Computed values

When orthorhombic NiLa2O4 (Fmmm) is calculated with DFT (PBE), the mean electron effective mass is 0.59 electron masses.
We ran GLLB-SC on TaVO5 (P2/m) (+1% biaxial strain in the (001) plane) (remark: doubtful) and found that its mean electron effective mass is 1.86 electron masses.
When trigonal GaAgCs2Cl6 (P-3m1) (+1.6% uniaxial strain along [0001]) is calculated with PBE+D3(BJ), the mean electron effective mass is 0.70 electron masses.
We ran DFT-LDA on monoclinic W4S5Te3 (Pm) (at 3 GPa) and found that its mean electron effective mass is 0.42 electron masses.
We ran DFT-LDA on KAgO (I4/mmm) and found that its mean electron effective mass is 0.53 electron masses.
When monoclinic AlGaInN3 (Cm) is calculated with SCAN, the mean electron effective mass is 0.18 electron masses.
We ran TPSS on Mg2GeSiO6 (Cc) (+3.6% uniaxial strain along [010], other dimensions held) and found that its mean electron effective mass is 0.44 electron masses.
When orthorhombic AlSr3As3 (Cmce) (-3% uniaxial strain along [100]) is calculated with r2SCAN meta-GGA, the mean electron effective mass is 0.50 electron masses.
We ran PBE+D3(BJ) on Li2FCl (P4/mmm) and found that its mean electron effective mass is 0.61 electron masses.
When wurtzite AlN (P63mc) is calculated with DFT-LDA, the mean electron effective mass is 0.30 electron masses.
We ran vdW-DF-cx on rhombohedral Ag3SBr (R3) (on the lattice of Ag3SI) and found that its mean electron effective mass is 0.19 electron masses.
We ran DFT (PBE) on wurtzite ZnSe (P63mc) and found that its mean electron effective mass is 0.10 electron masses. Measurements on ZnSe (F-43m) find an electron mass of 0.16 m_e (zone-centre band edge, estimated for 0 K).
We ran r2SCAN meta-GGA on trigonal NbPbAsO6 (P312) (remark: doubtful) and found that its mean electron effective mass is 0.76 electron masses.
We ran DFT (PBEsol) on tetragonal CuLaOSe (P4/nmm) (-1.5% biaxial strain in the (110) plane) and found that its mean electron effective mass is 0.54 electron masses.
We ran DFT (PBEsol) on trigonal Sn3N4 (P31c) and found that its mean electron effective mass is 0.10 electron masses.
We ran DFT (PBE) on GaAl2Sb3 (Imm2) (remark: doubtful) and found that its mean electron effective mass is 0.05 electron masses.
When La2NAs (P3m1) is calculated with DFT-LDA, the mean electron effective mass is 0.32 electron masses.
We ran mBJ on Zn3InGaO6 (R3m) (remark: doubtful: the differences between the cells may be largely numerical noise or rounding) and found that its mean electron effective mass is 0.33 electron masses. In experiments on Zn3InGaO6 (R-3m), the electron mass is 0.2 m_e (Seebeck coefficient against carrier density).
We ran r2SCAN meta-GGA on theta-Al2O3 and found that its mean electron effective mass is 0.40 electron masses.
When rhombohedral SnSi6C7 (R3m) (+2% biaxial strain in the (0001) plane) is calculated with r2SCAN meta-GGA, the mean electron effective mass is 0.39 electron masses.
We ran GLLB-SC on rhombohedral AlBiO3 (R3c) (-2.4% uniaxial strain along [0001]) and found that its mean electron effective mass is 0.44 electron masses.
When tetragonal TiZr3O8 (I-42m) is calculated with DFT (PBE) (remark: doubtful), the mean electron effective mass is 2.75 electron masses.
We ran DFT (PBEsol) on cubic MnTiCa2O6 (Fm-3m) (on the lattice of Sr2TiMnO6) and found that its mean electron effective mass is 0.53 electron masses.
We ran DFT (PBEsol) on FeSi-type OsSi (P2_13) and found that its mean electron effective mass is 2.05 electron masses.
When GeSSe (Pc) is calculated with DFT-LDA, the mean electron effective mass is 0.67 electron masses.
When Mg2TiSiO6 (R3) (-2.4% uniaxial strain along [0001]) is calculated with DFT (PBEsol), the mean electron effective mass is 2.16 electron masses.
When Na2GeO3 (Cmc21) (-3% biaxial strain in the (001) plane) is calculated with DFT (PBEsol), the mean electron effective mass is 0.42 electron masses.
We ran DFT (PBEsol) on β-tridymite SiO2 (P6_3/mmc) (+2% biaxial strain in the (0001) plane) and found that its mean electron effective mass is 0.57 electron masses. In the lab, SiO2 (amorphous) shows an electron mass of 0.5 m_e (film, tunnelling effective mass, thermally grown thin oxide, Fowler-Nordheim tunnelling).
When a 2D sheet of PbCdO2 (+2% biaxial strain in its plane) is calculated with DFT (PBEsol), the mean electron effective mass is 0.65 electron masses.
When orthorhombic AlIn3As3Sb (Pmm2) is calculated with r2SCAN+rVV10, the mean electron effective mass is 0.04 electron masses.
When trigonal Cd2CaP2 (P-3m1) (at 6 GPa) is calculated with DFT (PBEsol) (remark: doubtful), the mean electron effective mass is 0.18 electron masses.
When tetragonal HgCdI4 (P-4m2) is calculated with PBE+D3, the mean electron effective mass is 0.25 electron masses.